DFT results

Experiment gives SbNS2Cl6 (Immm) at ambient pressure a volume of 26.22 Å³/atom (diffraction). SbNS2Cl6 [Immm, No. 71] (under 1 GPa pressure) was studied in PBEsol+D3, where its atomic volume equals 23.3 Å³ per atom.
Within TM, Sr2TiRuO6 [Fm-3m] is found to have an atomic volume of 12.1 Å³ per atom.
K2Ti2O5 [C2/m, No. 12] was studied in r²SCAN, where its atomic volume equals 15.6 Å³ per atom.
CuSiAsS [R3m, No. 160] was studied in SevenNet-0 (machine-learned potential), where its atomic volume equals 19.5 Å³ per atom.
Within r²SCAN, TlNaTeBr4Cl2 [C2] is found to have an atomic volume of 35.0 Å³ per atom.
Within r2SCAN+D3(BJ), Ti2Sn3S7Se3 [P3m1, No. 156] (ε_[11-20] = +0.75%, uniaxial) (remark: doubtful) is found to have an atomic volume of 22.5 Å³ per atom.
V3PtN [Pm-3m, No. 221] was studied in GGA-PBEsol, where its atomic volume equals 11.8 Å³ per atom.
Within r²SCAN, ordered TiSiTe0.5Se0.5 [P4mm, No. 99] (remark: doubtful: it relaxed to a cell whose proportions differ from the given one's by over 8%) is found to have an atomic volume of 19.0 Å³ per atom.